First-principles data

Tl5Sm3 (No. 63) / the Hubbard-I limit (on PBEsol, with multiplets scaled to measurement) / unoccupied 4f state energy measured from the Fermi energy 0.56 eV / rare-earth valence (Hubbard-I) 3
Sm3CSb (No. 221) / the Hubbard-I limit (on PBEsol, with multiplets scaled to measurement) / unoccupied 4f state energy measured from the Fermi energy 0.97 eV / rare-earth valence (Hubbard-I) 3
BiSm3 (No. 221) / the Hubbard-I limit (on PBEsol, with multiplets scaled to measurement) / unoccupied 4f state energy measured from the Fermi energy 0.50 eV / rare-earth valence (Hubbard-I) 3
BiSmPo (No. 129) / the Hubbard-I limit (on PBEsol, with multiplets scaled to measurement) / unoccupied 4f state energy measured from the Fermi energy 0.35 eV / rare-earth valence (Hubbard-I) 3
MoLu3Sm3Te2 (No. 189) / the Hubbard-I limit (on PBEsol, with multiplets scaled to measurement) / unoccupied 4f state energy measured from the Fermi energy 0.47 eV / rare-earth valence (Hubbard-I) 3
ScSmSb (No. 139) / the Hubbard-I limit (on PBEsol, with multiplets scaled to measurement) / unoccupied 4f state energy measured from the Fermi energy 0.61 eV / rare-earth valence (Hubbard-I) 3
PtSmSb (No. 186) / the Hubbard-I limit (on PBEsol, with multiplets scaled to measurement) / unoccupied 4f state energy measured from the Fermi energy 1.19 eV / rare-earth valence (Hubbard-I) 3
Sm3SnN (Pm-3m) / the Hubbard-I limit (on PBEsol, with multiplets scaled to measurement) / unoccupied 4f state energy measured from the Fermi energy 0.90 eV / rare-earth valence (Hubbard-I) 3